Computed values

LiNbFePb (F-43m) was studied in PBEsol+DMFT, where its largest local d moment surviving at long times in the paramagnet equals 0.063 μB and its maximum instantaneous local moment of a d shell equals 1.759 μB.

Within DFT (PBEsol), CeAuGe (P6_3mc) is found to have a ρ of 10.45 g/cm^3, a nearest-neighbor distance averaged over all atoms of 2.740 angstrom, a cell length a of 4.399 angstrom, a c-axis length of 7.772 angstrom and an average distance between Au and its 3 nearest neighbours of 2.560 angstrom. In experiments on CeAuGe (P63mc), a = 4.457, c = 7.852 Å (15 K, neutron powder diffraction).

V6PdPt (P-4m2) (m/n superlattice, m = 2, n = 2) was studied in DFT (r2SCAN), where its volume per atom equals 13.7 Å^3/atom.

Within DFT-LDA, Pb3SnO (Pm-3m) (remark: doubtful: it includes the strain energy of another functional's geometry) is found to have a formation enthalpy of -0.36 eV atom⁻¹.

Within DFT (PBEsol), Ti4CrWAl2Ga2 (Pm) (m/n superlattice, m = 4, n = 4) is found to have a formation enthalpy of -0.22 eV atom⁻¹.

SnPbO2 (Pm) (m/n superlattice, m = 1, n = 1) was studied in TASK, where its theoretical energy gap equals 2.65 eV.

TiNbPd4Al2 (P-3m1) (2 + 2 superlattice) was studied in MS-PBEl, where its DOS within ~0.4 eV of EF equals 0.566 states/eV per atom.

SrCuAlN (P4/nmm) was studied in TPSS, where its theoretical energy gap equals 0.00 eV.